With PBE, we obtain for a (001) film of SrH2 (about 14 Å thick, with Br for the outermost H) an IP of 5.91 eV.
Calculations on the (110) face of SnS₂ (tin disulfide) [I4̄2d] (film 5.7 angstroms in thickness) with LDA yield an IP of 6.01 eV. Measurements on SnS2 (P-3m1) find an ionisation energy of 6.54 eV.
Calculations on a sheet of WSeTe [P-3m1] (1 layer) with PBE+D3(BJ) (remark: doubtful) yield an IP of 4.57 eV.
Calculations on a KYS₂(112̄0) slab [R3̄m] (film 4.0 angstroms in thickness) with HSE06@PBE yield an IP of 6.04 eV.
Calculations on the (11-20) surface of Zn2SeTe [R3m] (8.3 Å film) with r2SCAN yield an IP of 5.69 eV.
Calculations on an anatase-type zirconia(110) slab (film 5.7 angstroms in thickness) with PBEsol yield an IP of 6.71 eV.
Calculations on a freestanding sheet of ScSbSeTe₂ [R3m] (2-layer stack) with PBE+D3(BJ) (remark: doubtful) yield an IP of 3.35 eV.
Calculations on a WZ aluminum arsenide(101̄0) slab (film 10.5 angstroms in thickness) with HSE06@PBE yield an IP of 5.75 eV. In experiments on AlAs (F-43m), the ionisation energy is 6 eV.
With r2SCANh, we obtain for a freestanding sheet of ZrSnS₄ [P2/m] (2-layer stack) an IP of 7.26 eV.
With PBE, we obtain for a freestanding sheet of WMoTe₄ [C2/m] (3-layer stack) an IP of 4.63 eV.
Calculations on a freestanding sheet of SnPtSe₄ [C2/m] (2-layer stack) with rSCAN yield an IP of 5.70 eV.
Calculations on a Ga₂AlP₃(100) slab [I4̄m2] (film 5.8 angstroms in thickness) with PBE+D3(BJ) yield an IP of 5.52 eV.
With HSE06@PBE, we obtain for a (112̄0)-oriented film of CdZnS₂ (thickness: approx. 8 Å, indexing: ordered cell, substitution: Se for outermost S) an IP of 6.73 eV.
With PBEsol, we obtain for the (001) face of stranskiite (CuZn₂As₂O₈) (film 6.3 angstroms in thickness) an IP of 7.29 eV.
With PBE, we obtain for the (001) surface of GeSi2 [C2/c] (6.5 Å film, hydrogen-capped) an IP of 4.70 eV.
With r2SCAN, we obtain for the (112̄0) face of KBiS₂ (potassium bismuth sulfide) [R3̄m] (film 10.2 angstroms in thickness) an IP of 4.46 eV.
Calculations on the (010) face of KCdCl₃ (potassium cadmium trichloride) [Pnma] (film 6.1 angstroms in thickness) with HSE06 yield an IP of 8.14 eV.
With rev-vdW-DF2, we obtain for a sheet of PdSeO3 [P21/m] (1 layer) an IP of 5.38 eV.
With PBE0@PBE, we obtain for a freestanding sheet of 2H-tungsten disulfide [P6₃/mmc] (4-layer stack) an IP of 5.75 eV. Measurements on WS2 (R3m) find an ionisation energy of 5.74 eV (film, 1 layer).
Calculations on the (11-20) surface of GeSiCSn [P3m1] (7.4 Å film) with PBE+D3(BJ) yield an IP of 4.50 eV.
With PBE+D3(BJ), we obtain for a freestanding sheet of WMoSe₄ [Pmma] (4-layer stack) an IP of 4.88 eV.
Calculations on an In₂Ga₃As₅(112̄0) slab [R3m] (film 8.2 angstroms in thickness) with PBE yield an IP of 4.94 eV.
Calculations on the (100) surface of SnSiO4 [P-421m] (6.7 Å film) with r2SCAN+rVV10 yield an IP of 8.11 eV.
With PBEsol, we obtain for an InAlPAs(010) slab [Cc] (film 4.1 angstroms in thickness) an IP of 5.56 eV.